Simulation summary

Formula  Symmetry  Case  experiment  Method  Volume [A^3/atom]
AgCrS4W  P2/m  -  -  PBE  20.5
GaIn3O6  R3  -  -  LDA  11.7
quartz-type BPO4  P3121  -  volume = 9.48 Å³/atom (diffraction)  PBE  10.0
GeSiO4  P63  P3 order with 100% unlike pairs  -  PBE  17.0
Al2BaO6Pb  P4/mmm  -  -  PBEsol  11.2
CN2Ta2W  Pm  +1.2% biaxial strain in the (010) plane  -  PBE  11.7
Ba2O9SrTi3  Amm2  -0.75% uniaxial strain along [100]  -  PBE  13.1
Pb3Se2Te  Immm  -  -  PBE  31.9